DFT results

| crystal | symmetry | system | functional | result | experimental value |
|---|---|---|---|---|---|
| tetragonal ThNi<sub>2</sub>Ge<sub>2</sub> | I4/mmm | +0.75% biaxial strain in the (001) plane | GGA-PBEsol | density of states N(E) averaged over approximately E<sub>F</sub> ± 0.2 eV 0.552 states/eV per atom; E<sub>strained</sub> − E<sub>unstrained</sub> 1.412 meV per atom; ⟨σ<sub>∥</sub>⟩ (tension positive) 1.712 GPa | - |
| orthorhombic MnFe<sub>2</sub>Ni<sub>5</sub> | C222 | +1% biaxial strain in the (001) plane | GGA-PBEsol | largest Mn–ligand distance in the first coordination shell 2.559 Å; (001) out-of-plane strain -0.604 % | - |
| KRuO4 | I41/a | +3% biaxial strain in the (110) plane | GGA-PBEsol | maximum atom-resolved spin moment 0.358 μ_B; ⟨σ<sub>∥</sub>⟩ (tension positive) 1.069 GPa | KRuO4 (I41/a): ordered moment 0.57 μB (for Ru, estimated from a single weak magnetic reflection, at 3.5 K, by neutron diffraction, on a powder) |
| hexagonal InAlO<sub>3</sub> | P6<sub>3</sub>/mmc | -0.5% uniaxial strain along [0001] | PBEsol0 | calculated direct band gap 4.991 eV | - |
| monoclinic Ni<sub>2</sub>AgCu<sub>3</sub> | Pm | +1.2% biaxial strain in the (001) plane | LDA | average volume per atom 11.7 Å³/atom | - |
| Zn3Sb2 | Pn-3m | - | PET-MAD-S 1.6 (machine-learned potential) | E<sub>f</sub> 0.07 eV/atom | Zn3Sb2 (phase not stated): formation enthalpy -30.5 kJ/mol (298 K) |
| trigonal AlBNSb | P3m1 | - | rev-vdW-DF2 | density 4.253 g/cc; average distance from each atom to its closest neighbor 2.074 Å; unit-cell edge length a 2.966 Å; length of lattice vector c 17.79 Å; average nearest-neighbor distance at the 3-coordinate Sb site 2.716 Å | - |
| trigonal PdCu<sub>7</sub>In<sub>4</sub> | P-3m1 | -0.5% uniaxial strain along [11-20] | GGA-PBEsol | average volume per atom 14.8 Å³/atom | - |
| tetragonal NbTiO<sub>4</sub> | P4/mmm | - | GGA-PBEsol | unit-cell edge length a 3.445 Å; length of lattice vector c 4.869 Å; density 5.883 g/cc; average distance from each atom to its closest neighbor 2.108 Å; minimum distance from Nb to its nearest neighbors 2.112 Å; largest Nb–ligand distance in the first coordination shell 2.112 Å | - |
| HfZr3O8 | Pmm2 | +0.8% biaxial strain in the (100) plane | GGA-PBE | m<sub>e</sub>* 0.84 mₑ | - |
| NbZrO4 | P-4m2 | - | GGA-PBE | average volume per atom 11.1 Å³/atom | - |
| SnSi5Ge6 | P3m1 | +3% biaxial strain in the (0001) plane | r²SCAN | (0001) out-of-plane strain -0.800 % | - |
| rhombohedral SnSi<sub>3</sub> | R3m | -3% uniaxial strain along [0001] | GFN1-xTB (tight binding) | average volume per atom 23.8 Å³/atom | - |
| orthorhombic MgFeO<sub>2</sub> | Pmmm | -0.5% biaxial strain in the (001) plane | GGA-PBEsol | maximum atom-resolved spin moment 3.368 μ_B | - |
| Ge2PtS3Se3 | - | sheet, +2% biaxial strain in its plane | GGA-PBE | E<sub>strained</sub> − E<sub>unstrained</sub> 8.590 meV per atom; average in-plane stress (tensile positive) 1.899 N/m | - |
| TiMoS2Te2 | P-6m2 | +1.5% biaxial strain in the (0001) plane | r²SCAN | calculated VBM–CBM gap 0.00 eV | - |